{"formula": "tetragonal Ga₂PBr", "sg": "P4/mmm", "xc": "SevenNet-0 (machine-learned potential)", "lowest ω_opt(Γ) (< 0 if imaginary) [1/cm]": -210.8}
{"formula": "cubic RuCu₃", "sg": "Fm-3m", "xc": "PBE", "lowest ω_opt(Γ) (< 0 if imaginary) [1/cm]": 158.5}
{"formula": "tetragonal lead titanate", "case": "-2.4% (001) biaxial strain", "xc": "PBEsol", "lowest ω_opt(Γ) (< 0 if imaginary) [1/cm]": 100.6, "mean electronic dielectric constant ε∞": 6.652, "long-wavelength refractive index n∞ averaged over polarisation directions": 2.579, "birefringence n∥ − n⊥ relative to the optic axis": -0.086, "expt.": "unstrained PbTiO3 (P4mm): electronic permittivity = 7 (300 K), refractive index = 2.668 (ceramic, at 633 nm, 300 K, ellipsometry)"}
{"formula": "orthorhombic Mg₂HfTiO₆", "sg": "Pmm2", "xc": "MACE-MPA-0 (machine-learned potential)", "lowest ω_opt(Γ) (< 0 if imaginary) [1/cm]": 40.90}
{"formula": "rutile germanium dioxide", "sg": "P4₂/mnm", "case": "at a pressure of 3 GPa", "xc": "PET-MAD-S 1.6 (machine-learned potential)", "lowest ω_opt(Γ) (< 0 if imaginary) [1/cm]": 165.3}
{"formula": "Y5Ga2N7", "sg": "R3m", "xc": "PET-OMat-S (machine-learned potential)", "lowest ω_opt(Γ) (< 0 if imaginary) [1/cm]": 34.11}
{"formula": "CaF2", "sg": "Fm-3m", "case": "+2% uniaxial strain along [001]", "xc": "PBEsol", "lowest ω_opt(Γ) (< 0 if imaginary) [1/cm]": 245.9, "mean electronic dielectric constant ε∞": 2.306, "expt.": "unstrained CaF2 (Fm-3m): electronic permittivity = 2.05"}
{"formula": "orthorhombic boron nitride", "sg": "Fmm2", "case": "uniaxial strain ∥ [010]: -3%, transverse dimensions constant", "xc": "r2SCAN+rVV10", "lowest ω_opt(Γ) (< 0 if imaginary) [1/cm]": 759.1}
{"formula": "CdHgZnS3", "sg": "P3m1", "xc": "PBE+D3(BJ)", "lowest ω_opt(Γ) (< 0 if imaginary) [1/cm]": 27.68}
{"formula": "gallium arsenide", "case": "shear strain of +4.5% between the [110] and [001] directions", "xc": "optB88-vdW", "lowest ω_opt(Γ) (< 0 if imaginary) [1/cm]": 246.8}
{"formula": "half-Heusler TiPtGe", "sg": "F-43m", "case": "-1% (111) biaxial strain", "xc": "r2SCAN", "lowest ω_opt(Γ) (< 0 if imaginary) [1/cm]": 198.0}
{"formula": "monoclinic GeSi₂", "sg": "C2/m", "case": "+3.6% axial strain in the [100] direction", "xc": "PBEsol", "lowest ω_opt(Γ) (< 0 if imaginary) [1/cm]": 99.38}
{"formula": "Zn3SeTe2", "sg": "P-3m1", "xc": "PET-MAD-S 1.6 (machine-learned potential)", "lowest ω_opt(Γ) (< 0 if imaginary) [1/cm]": -60.22}
{"formula": "trigonal Ru₂Ni₂SiGe", "sg": "P3m1", "xc": "PET-OMat-S (machine-learned potential)", "lowest ω_opt(Γ) (< 0 if imaginary) [1/cm]": 137.3}
{"formula": "tetragonal lutetium niobate", "sg": "P-4m2", "xc": "PET-OMat-S (machine-learned potential)", "lowest ω_opt(Γ) (< 0 if imaginary) [1/cm]": -168.6}
{"formula": "trigonal tellurium", "xc": "LDA", "lowest ω_opt(Γ) (< 0 if imaginary) [1/cm]": 78.22}